In the lab, MgSiN2 (Pna21) shows a band gap of 5.6 eV (X-ray emission and absorption). Within GGA-PBE, chalcopyrite MgSiN2 [I-42d, tetragonal] is found to have a calculated band gap of 3.5 eV. Within HSE06@PBE, BiSbO4 [Cmmm] (at 4 GPa) is found to have a calculated band gap of 1.9 eV. HfTi2V2N5 [R3m, rhombohedral] (+1.6% biaxial strain in the (0001) plane, other dimensions held) was studied in GGA-PBE, where its calculated band gap equals 0.0 eV. Experimentally, unstrained SiO2 (amorphous, fused silica) has a band gap of 8.9 eV. orthorhombic tridymite (SiO2) [C2221, orthorhombic] (-2% uniaxial strain along [001]) was studied in GGA-PBE, where its calculated band gap equals 5.6 eV. Within HSE06@PBE, a sheet of SnGeS2 (+1.5% uniaxial strain in its plane, at right angles to a shortest lattice vector, other dimensions held) is found to have a calculated band gap of 1.5 eV. Within r²SCAN, ordered In0.25Ga0.25Al0.5Sb0.25As0.75 [Pm, monoclinic] (at 1 GPa) is found to have a calculated band gap of 0.2 eV. Within PBE0, CuAgCl2 [P-4m2] (at 3 GPa) is found to have a calculated band gap of 2.8 eV. Ca2ScNbO6 [P4/mmm, tetragonal] was studied in PBE0, where its calculated band gap equals 3.2 eV. HfSn2S6 [C2/m, monoclinic] (at 3 GPa) was studied in PBE+D3(BJ), where its calculated band gap equals 0.2 eV. Within HSE06@PBE, NaLaHf2O6 [Amm2, orthorhombic] is found to have a calculated band gap of 5.6 eV. K5NaTe3 [P-62m, hexagonal] was studied in GGA-PBE, where its calculated band gap equals 1.1 eV. Sr3GeSe4 [Pm-3m, cubic] was studied in PBE0, where its calculated band gap equals 2.2 eV. Within GGA-PBEsol, VP2 [C2/m, monoclinic] is found to have a calculated band gap of 0.0 eV. ordered Ge0.875Si0.125 [Pmm2, orthorhombic] (+1.5% biaxial strain in the (100) plane) was studied in HSE, where its calculated band gap equals 0.5 eV. Measurements on unstrained SnO2 (rutile, P42/mnm) find a band gap of 3.8 eV (powder, UV-vis-NIR diffuse reflectance). Within HSE06@PBE, rutile SnO2 [P42/mnm] (-0.75% uniaxial strain along [001]) is found to have a calculated band gap of 2.4 eV. Within LDA, PbOS [P4/nmm, tetragonal] (on the lattice of MoOS) is found to have a calculated band gap of 0.0 eV. Ag2ZnC4N4S4 [C2/c] (-1.5% uniaxial strain along [100]) was studied in GGA-PBE, where its calculated band gap equals 3.1 eV. Experiment gives Mg0.5Zn0.5O (alloy) a band gap of 4.5 eV (film). Within HSE06@PBE, ordered Mg0.5Zn0.5O [P3m1, trigonal] (+2% biaxial strain in the (0001) plane) is found to have a calculated band gap of 3.4 eV. ordered Ge0.5Si0.5O2 [F-43m, cubic] (on the lattice of HfSiO4) was studied in HSE06@PBE, where its calculated band gap equals 3.2 eV. As measured, Cu (Fm-3m) has a band gap of 0 eV (a metal, no gap). hcp Cu [P63/mmc, hexagonal] (started as hcp) was studied in GGA-PBE, where its calculated band gap equals 0.0 eV. CoAl4 [I4/m, tetragonal] (+1.6% uniaxial strain along [001]) was studied in LDA, where its calculated band gap equals 0.0 eV. Within GGA-PBE, Sn3SiSe8 [C2/m] (on the lattice of Ti3SiSe8) is found to have a calculated band gap of 0.0 eV. ordered Hf0.25Zr0.75O2 [I-42m, tetragonal] was studied in PBE0@PBE, where its calculated band gap equals 6.9 eV. SnHfO4 [Cmmm] (on the lattice of SnGeO4) was studied in GW (G0W0@PBE), where its calculated band gap equals 4.9 eV. MgPd6Au [P4/mmm, tetragonal] (+3% biaxial strain in the (110) plane) was studied in GGA-PBEsol, where its calculated band gap equals 0.0 eV. Within GGA-PBE, Ti3V3C2N4 [C2/m, monoclinic] (+2.4% biaxial strain in the (001) plane) is found to have a calculated band gap of 0.0 eV. NbPI [P-6m2] (+0.5% biaxial strain in the (0001) plane) was studied in PBE+D3(BJ), where its calculated band gap equals 0.0 eV. Within SCAN, WCo2Al [Fm-3m, cubic] (spins alternating (111) planes) is found to have a calculated band gap of 0.0 eV. Within GGA-PBEsol, ordered GaP0.5Sb0.5 [R3m, rhombohedral] (on the lattice of Ga2AsSb) is found to have a calculated band gap of 0.0 eV. SnPbZr2O6 [Pmm2, orthorhombic] (-0.75% uniaxial strain along [010]) was studied in HSE06@PBE, where its calculated band gap equals 2.5 eV. FeCoSi4 [R-3m] (+1.2% biaxial strain in the (0001) plane) was studied in GGA-PBEsol, where its calculated band gap equals 0.0 eV. A sheet of MoO2 (+1% biaxial strain in its plane) was studied in GGA-PBEsol, where its calculated band gap equals 0.8 eV.